Simulation summary

We ran HSE06 hybrid DFT on monazite-type CaSO4 and found that its calculated electronic band gap is 8.21 eV.

We ran r2SCAN+rVV10 on K2InBi [Pbcm, No. 57] and found that its bulk modulus B0 is 18 GPa.

When Ba2ZnTeO6 [R-3m, No. 166] is calculated with r2SCAN meta-GGA, the formation energy from the elements is -2.21 eV per atom.

We ran r2SCAN meta-GGA on RhO2 [P42/mnm, No. 136] and found that its formation energy from the elements is -0.97 eV per atom. When it is measured, the formation enthalpy is -245 kJ/mol (extrapolated from measurements at 850 to 1,050 K, at 298 K, from a solid-state electrochemical cell's emf).

When L12 TiPd3 [Pm-3m] is calculated with r2SCAN meta-GGA, the crystallographic density Dx is 10.33 g cm⁻³, the E_compound − E_competing phases is 9 meV atom⁻¹, the cohesive energy of the solid is 4.90 eV per atom and the electronic DOS g(EF) is 0.30 per eV per atom.

We ran r2SCAN meta-GGA on ZnMoN2 [P63mc, No. 186] and found that its formation energy from the elements is -0.43 eV per atom.

We ran r2SCAN+rVV10 on the (0001) facet of Ba2CuZn [P63/mmc, No. 194] and found that its workfunction is 2.58 eV.

When Ag2BeSnS4 [I-4] is calculated with DD-RSH-CAM with spin-orbit coupling, the calculated electronic band gap is 2.52 eV.

We ran the study of a defect (r2SCAN+rVV10, against HSE06's band edges) on interstitial Ag in In2SbAs [P-4m2] and found that its defect formation energy E_f (EF at midgap, most favorable chemical potentials) is 0.78 eV and its energy to form the interstitial from its elemental reservoir at a mid-gap Fermi level is 0.78 eV.

When PbGeS2 [P21/m, No. 11] is calculated with r2SCAN+rVV10, the bulk modulus B0 is 33 GPa.

When the (110) facet of chalcopyrite CaGeN2 (atoms: as cut) is calculated with HSE06, as a correction to r2SCAN+rVV10, the HSE06 ionization potential is 5.57 eV and the HSE06 electron affinity is 1.31 eV.

When TaMn3 [P3m1, No. 156] is calculated with DFT (PBEsol), the V/N is 12.3 Å³ per atom.

We ran r2SCAN+rVV10 on InSnBi [Pnma, No. 62] and found that its magnetic moment is 0.00 μB per atom.

When Mn3O5(OH) [Cm, No. 8] is calculated with r2SCAN meta-GGA, the shear modulus μ is 70 GPa and the elastic modulus (E) is 183 GPa.

When LiRhPb2 [Cmcm, No. 63] is calculated with r2SCAN meta-GGA, the V/N is 21.7 Å³ per atom.

We ran r2SCANh on Cu16InB15Se32 [I-4, No. 82] and found that its calculated electronic band gap is 2.33 eV.